DFT (PBEsol) run on ScCrO3 [P4mm], at 6 GPa finished: magnetic moment per atom = 0.59 μ_B/atom
PBE+D3(BJ) run on SbI3Cl8 [P-1, No. 2] finished: distance from iodine to the furthest atom in its first coordination sphere = 2.918 Å
DFT (PBE) run on Al2GaInO6 [R3, No. 146], +4.5% [1-100] uniaxial strain, lateral dimensions fixed finished: average nearest-neighbor distance = 1.946 Å, shortest O–neighbor distance in the first coordination shell = 1.886 Å, distance from oxygen to the furthest atom in its first coordination sphere = 2.271 Å
PET-MAD-S 1.6 (machine-learned potential) run on SnNb2GeO8 [Cmm2, No. 35] (remark: without LO-TO splitting) finished: highest optical phonon frequency at Γ = 818 cm-1
HSE06 hybrid DFT run on Sn3Ge3Si2 [P3m1] (remark: doubtful: the k-points may have missed a band edge, or a crossing of bands) finished: theoretical min. direct gap = 0.560 eV
MS2 run on Si3C2Ge [Imm2, No. 44], biaxially strained by -3% in the (001) plane, cell otherwise fixed finished: density of states N(E) averaged over approximately E_F ± 0.2 eV = 0.115 states/eV per atom
MACE-MPA-0 (machine-learned potential) run on Ni2PdPt3Fe2 [Pmm2, No. 25], -1.6% uniaxial strain parallel to [001] finished: volume per atom = 13.7 Å³ per atom
SevenNet-0+D3(BJ) (machine-learned potential) run on AlInAsSb [Pmm2, No. 25], under biaxial strain of +1.5% in the (100) plane finished: total energy per atom referenced to zero strain = 3.299 meV atom⁻¹, average in-plane stress (σ_xx + σ_yy)/2 (tensile > 0) = 1.216 GPa
WC run on CuY [Pm-3m, No. 221] finished: density of states N(E) averaged over approximately E_F ± 0.2 eV = 0.580 states/eV per atom, average Fermi velocity = 5.843 10⁵ m/s
PBE0 run on HgAgNaTe2 [P-4m2, No. 115] finished: theoretical min. direct gap = 1.094 eV
vdW-DF-cx run on Ga2SeTe2 [R-3m] finished: formation energy per atom = -0.26 eV atom⁻¹
HSE06@PBE run on PtSnSSe3, sheet finished: theoretical min. direct gap = 1.695 eV
DFT (PBEsol) run on NiPtSi4 [R-3m, No. 166] finished: crystallographic density D_x = 6.954 g/cm3, average nearest-neighbor distance = 2.365 Å, lattice parameter along the a axis = 3.962 Å, unit-cell edge length c = 19.29 Å, average nearest-neighbor distance at the 8-coordinate Pt site = 2.472 Å
PBE+D3(BJ) run on Bi2Ga2Cd [Cmmm, No. 65] finished: volume per atom = 26.2 Å³ per atom
DFT (PBE) run on cubic yttria finished: volume per atom = 15.1 Å³ per atom; vs experiment: volume 14.87 Å³/atom (diffraction)
DFT-LDA run on SnSi5 [P3m1], -1.2% biaxial strain in the (0001) plane finished: volume per atom = 21.2 Å³ per atom